HSE06+D3 predicts that C4H9NO2Se [P-1] has an average volume per atom of 9.0 Å^3/atom. r2SCAN predicts that Ti4Cr3C2N5 [R3m] has an average volume per atom of 9.4 Å^3/atom. MS-PBEl predicts that CdCo [P6/mmm] (parallel spins) has an average volume per atom of 17.7 Å^3/atom. rVV10 predicts that Au₂ClF₃ [C2] (C2-ordered, unlike-pair fraction 38%) has an average volume per atom of 18.7 Å^3/atom. PBEsol predicts that PrRbSe₂ [R3̄m] (under 2 GPa) has an average volume per atom of 30.0 Å^3/atom. As measured, PrRbSe2 (R-3m) at ambient pressure has a volume of 32.34 Å³/atom (153 K, diffraction). PBEsol predicts that AlYSc₂N₄ [Cmm2] (remark: doubtful: it relaxed to a cell whose proportions differ from the given one's by over 8%) has an average volume per atom of 11.5 Å^3/atom. OFR2 predicts that CoHf₆S₂ [P6̄2m] has an average volume per atom of 17.2 Å^3/atom. optB88-vdW predicts that L12 Pt₃Ti (ε_[001] = +1%, uniaxial) has an average volume per atom of 15.5 Å^3/atom. When unstrained Pt3Ti (Pm-3m) is measured, the volume is 14.80 Å³/atom (diffraction).